When Si (Fd-3m) is measured, the volume is 20.02 Å³/atom (298 K, diffraction). Calculations on Si with AM05 yield a volume of 20 Å3/atom. Calculations on monoclinic Na4SeS5 (No. 8) with DFT (r2SCAN) (remark: doubtful) yield an average electron effective mass of 0.53 m₀. With MACE-MPA-0 (machine-learned potential), we obtain for tetragonal Sr4HfTiNb2O12 (No. 139) a volume of 13 Å3/atom. With HSE06@PBE, we obtain for the (001) scheelite HfGeO4 surface (10.4 Å thick) a calculated electronic band gap of 5.6 eV.